When HfSSi (P4/nmm) is calculated with PET-OMat-S (machine-learned potential), the Hill shear modulus is 93.38 GPa, the VRH Young's modulus is 226.5 GPa, the elastic tensor component C11 is 269.8 GPa, the elastic tensor component C12 is 75.99 GPa, the elastic tensor component C13 is 73.29 GPa and the elastic tensor component C33 is 207.9 GPa. When GaN₂Sc (P4/mmm) is calculated with MACE-MPA-0 (machine-learned potential), the Hill shear modulus is 110.9 GPa, the VRH Young's modulus is 278.9 GPa, the elastic tensor component C11 is 386.7 GPa, the elastic tensor component C12 is 67.48 GPa, the elastic tensor component C13 is 131.2 GPa and the elastic tensor component C33 is 294.9 GPa. When AlGa₂P₃ (P3m1) is calculated with GFN1-xTB (tight binding), the Hill shear modulus is 37.64 GPa, the VRH Young's modulus is 95.59 GPa, the elastic tensor component C11 is 126.4 GPa, the elastic tensor component C12 is 44.65 GPa, the elastic tensor component C13 is 37.26 GPa and the elastic tensor component C33 is 131.9 GPa. When NbP₅Ta₄ (P6̄m2) is calculated with PET-MAD-S 1.6 (machine-learned potential), the Hill shear modulus is 111.5 GPa, the VRH Young's modulus is 273.1 GPa, the elastic tensor component C11 is 249.8 GPa, the elastic tensor component C12 is 83.38 GPa, the elastic tensor component C13 is 124.2 GPa and the elastic tensor component C33 is 367.2 GPa. We ran MACE-MPA-0 (machine-learned potential) on CdMgSSe (Pmm2) and found that its Hill shear modulus is 15.81 GPa, its VRH Young's modulus is 42.67 GPa, its Poisson's ratio from the Hill-averaged bulk and shear moduli is 0.349, its longitudinal wave velocity of the polycrystalline aggregate is 4.206 km/s, its aggregate shear-wave velocity V_S is 2.025 km/s and its elastic-constant Debye temperature T_D is 226.8 K. When Cu₂Na (Fd3̄m) (on the lattice of NaPt2) is calculated with PET-OMat-S (machine-learned potential), the Hill shear modulus is 18.26 GPa, the VRH Young's modulus is 45.30 GPa, the elastic tensor component C11 is 51.35 GPa, the elastic tensor component C12 is 17.88 GPa, the elastic tensor component C44 is 19.36 GPa and the Poisson's ratio from the Hill-averaged bulk and shear moduli is 0.240. We ran DFT (PBE) on cubic HfO₂ (Fm3̄m) and found that its Hill shear modulus is 109.7 GPa, its VRH Young's modulus is 286.6 GPa, its energy relative to the P42/nmc phase is 36.56 meV/atom, its Poisson's ratio from the Hill-averaged bulk and shear moduli is 0.306 and its longitudinal wave velocity of the polycrystalline aggregate is 6.096 km/s. Experimentally, HfO2 (P21/c) has a shear modulus of 109.2 GPa (powder, sonic resonance at room temperature) and a Young's modulus of 283.6 GPa (powder, sonic resonance at room temperature). Experimentally, HfO2 (phase not stated) has a Poisson's ratio of 0.25 (bulk value). We ran DFT (PBEsol) on AlInSb₂ (P4̄m2) and found that its Hill shear modulus is 24.55 GPa, its VRH Young's modulus is 62.98 GPa, its energy relative to the P3m1 phase is -9.23 meV/atom, its Poisson's ratio from the Hill-averaged bulk and shear moduli is 0.283 and its estimated Vickers hardness (empirical correlation) is 3.707 GPa. When YInN2 (P4/mmm) is calculated with DFT (PBEsol), the Hill shear modulus is 107.9 GPa, the VRH Young's modulus is 266.1 GPa, the elastic tensor component C11 is 321.2 GPa, the elastic tensor component C12 is 79.63 GPa, the elastic tensor component C13 is 98.86 GPa and the elastic tensor component C33 is 300.8 GPa. We ran MACE-MPA-0+D3(BJ) (machine-learned potential) on GaInO₆Sc₂ (P6̄m2) and found that its Hill shear modulus is 62.81 GPa, its VRH Young's modulus is 167.5 GPa, its elastic tensor component C11 is 254.2 GPa, its elastic tensor component C12 is 160.7 GPa, its elastic tensor component C13 is 114.1 GPa and its elastic tensor component C33 is 230.6 GPa. When CdHgSeTe (P3m1) is calculated with Stillinger-Weber (force field), the Hill shear modulus is 20.36 GPa, the VRH Young's modulus is 53.35 GPa, the elastic tensor component C11 is 74.37 GPa, the elastic tensor component C12 is 33.23 GPa, the elastic tensor component C13 is 31.48 GPa and the elastic tensor component C33 is 80.97 GPa. When CuGaW2O8 (P2) is calculated with CHGNet 0.3.0 (machine-learned potential), the Hill shear modulus is 41.95 GPa, the VRH Young's modulus is 113.8 GPa, the Poisson's ratio from the Hill-averaged bulk and shear moduli is 0.357, the longitudinal wave velocity of the polycrystalline aggregate is 4.945 km/s, the aggregate shear-wave velocity V_S is 2.333 km/s and the elastic-constant Debye temperature T_D is 348.4 K.